Computed values

Q: What does r2SCANh give for Bi$_{15}$SbO$_{24}$ (#1)?
A: The V/N is 18.1 Å3/atom.

Q: What does DFT-r2SCAN give for ScIn3S6 (R3)?
A: The V/N is 22.1 Å3/atom.

Task: estimate the DFT-r2SCAN result for NaSr$_{3}$RuO$_{6}$ (#167).
Answer: V/N 14.0 Å3/atom
Experimentally, it has a volume of 13.94 Å³/atom (diffraction).

Q: What does DFT-r2SCAN give for Hg2SeS (P-4m2)?
A: The V/N is 27.8 Å3/atom.

Task: estimate the r2SCAN+rVV10 result for AgAu$_{3}$In$_{4}$Te$_{8}$ (#1).
Answer: V/N 32.9 Å3/atom

Q: What does r2SCAN+rVV10 give for Sr$_{3}$Ir (#148)?
A: The V/N is 42.2 Å3/atom.

Q: What does DFT-r2SCAN give for CaBi$_{2}$Te$_{4}$ (#166)?
A: The V/N is 35.6 Å3/atom.

Q: What does DFT-r2SCAN give for LiZr$_{63}$ (#229)?
A: The V/N is 23.0 Å3/atom.

Q: What does DFT-r2SCAN give for Mg2SiSe4 (Pnma)?
A: The V/N is 23.4 Å3/atom.

Task: estimate the r2SCAN+U+rVV10 result for 2H-AuAlO$_{2}$.
Answer: V/N 11.0 Å3/atom

Q: What does DFT-r2SCAN give for CeNiZn4 (P-6m2)?
A: The V/N is 16.4 Å3/atom.

Task: estimate the r2SCAN+rVV10 result for Dy$_{2}$NiSi$_{2}$ (#12).
Answer: V/N 18.5 Å3/atom